{"formula": "YVO4", "sg": "I41/amd", "xc": "HSE06+D3", "remark": "the highest polar mode's", "TO phonon frequency at Γ [cm⁻¹]": 844}
{"formula": "rhombohedral cesium tribromogermanate", "case": "cell and ions relaxed in r2SCAN+rVV10", "xc": "CAM-B3LYP", "calculated energy gap [eV]": 4.06}
{"formula": "trimanganese silicide", "sg": "No. 225", "experimental value": "a = 5.728 Å (DO3, powder, X-ray diffraction)", "xc": "optB88-vdW", "lattice parameter along the a axis [Å]": 5.620}
{"formula": "Cu3Ba2NaS5", "sg": "No. 12", "xc": "MS2", "calculated energy gap [eV]": 0.80}
{"formula": "CuBaB2O5", "sg": "No. 5", "experimental value": "a = 6.485, b = 9.165, c = 3.971 Å (on the paper's own axes)", "xc": "GGA-PBEsol", "lattice parameter along the a axis [Å]": 6.411, "b-axis length [Å]": 9.111, "unit cell dimension c [Å]": 4.029, "β angle [deg]": 96.61}
{"formula": "K4Nb2S11", "sg": "Pca21", "case": "on the r2SCAN+rVV10 structure", "xc": "an optimally tuned hybrid with r2SCAN's spin-orbit coupling", "calculated energy gap [eV]": 2.93}
{"formula": "antiferroelectric potassium cyanide", "case": "r²SCAN-relaxed geometry", "xc": "AFQMC", "E_coh [eV/atom]": 4.83}
{"formula": "monoclinic caesium dihydrogen phosphate", "sg": "No. 11", "xc": "revPBE+D3", "longitudinal sound velocity [km s⁻¹]": 3.20, "shear sound velocity [km s⁻¹]": 1.67, "Debye temperature θD [K]": 213}
{"formula": "SrIn2O4", "sg": "Pnma", "case": "on the r2SCAN structure", "experimental value": "band gap 3.67 eV (orthorhombic, powder, diffuse reflectance)", "xc": "DD-r2SCANH with spin-orbit coupling", "calculated energy gap [eV]": 4.49}
{"formula": "spinel CdCr2O4", "sg": "Fd-3m", "xc": "vdW-DF-cx", "calculated energy gap [eV]": 1.27}
{"formula": "Mn4Nb2O9", "sg": "P-3c1", "experimental value": "ordered moment 5 μB (ordered corundum, for Mn)", "xc": "r2SCAN+rVV10", "spin contribution to the Mn magnetic moment [μB]": 4.08}
{"formula": "D024 Pd3Hf", "sg": "No. 194", "experimental value": "volume 15.57 Å³/atom (diffraction)", "xc": "optB86b-vdW", "mean atomic volume [Å³ per atom]": 15.7}